Formula  Symmetry  System  expt.  Theory  Atomic volume [Å3/atom]
Ga$_2$Ca$_2$SeS$_4$  P$\bar{3}$m1  -  -  rev-vdW-DF2  23.4
Cs$_2$Te$_3$  Pnma  -  -  HSEsol  43.3
Mg3CdS4  P-43m  -  -  r2SCAN  23.2
Ga$_3$Fe$_2$Mn  Cmmm  -  -  r2SCAN  13.2
chalcopyrite copper aluminium diselenide  -  -  volume = 21.54 Å³/atom (diffraction)  r2SCAN  21.6
Au$_{13}$Cu$_3$  Amm2  -  -  r2SCAN  16.5
ZnMgLi$_3$  Cmcm  -  -  r2SCAN  17.9
GaAl3P4  P-43m  -  -  r2SCAN+rVV10  20.4
NiMg$_3$O$_4$  Pm$\bar{3}$m  -  -  r2SCAN+U  9.3
AlY  Cmcm  spin polarisation off  -  r2SCAN  25.6
Sn$_2$TiO$_6$  P4$_2$/mnm  -  -  r2SCAN  11.5
Sc$_2$SBr$_2$  P3m1  -  -  rev-vdW-DF2  23.5
Nb$_2$HfC$_3$  P$\bar{3}$m1  -  -  r2SCAN  11.6
2H-tungsten telluride  -  -  -  vdW-DF-cx  24.8
ZrMg$_2$O$_4$  C2/m  -  -  r2SCAN  12.9
Y$_4$BS$_3$  Cmmm  -  -  r2SCAN  21.0
KCuHfS3  Cmcm  -  -  r2SCAN+rVV10  20.8
PuSr$_3$O$_6$  R$\bar{3}$  -  -  r2SCAN  17.3
Ba$_5$Sb$_3$O  I4/mcm  -  -  r2SCAN  37.6
Ti$_2$Si$_2$O$_7$  C2/m  -  -  HSE06  11.0
CuPd$_3$Mg$_4$  R$\bar{3}$m  -  -  r2SCAN  15.6
gadolinium titanate pyrochlore  -  -  -  r2SCAN  12.0
Mn$_2$BiO$_6$  P$\bar{3}$1m  -  -  r2SCAN+U  11.1
YPt2Al2  I4/mmm  -  -  r2SCAN  18.5
Sc$_2$AsSe  C2/m  -  -  r2SCAN  20.5
Ga$_3$Ru$_4$Sc  Pmmm  -  -  r2SCAN  14.2
B3 zinc(II) oxide  -  -  ZnO (P63mc): volume = 11.90 Å³/atom (293 K, diffraction)  r2SCAN+rVV10  11.7
Al$_2$CS  P$\bar{3}$m1  -  -  r2SCAN+rVV10  15.4
SnNiLiO$_4$  Imma  -  -  r2SCAN+U  11.0
NaBiTe2  I41/amd  -  -  r2SCAN+rVV10  31.8
SnZn$_2$S$_4$  I$\bar{4}$2m  -  -  r2SCAN  22.6
ZnBa$_3$O$_4$  Pnma  -  -  r2SCAN  19.3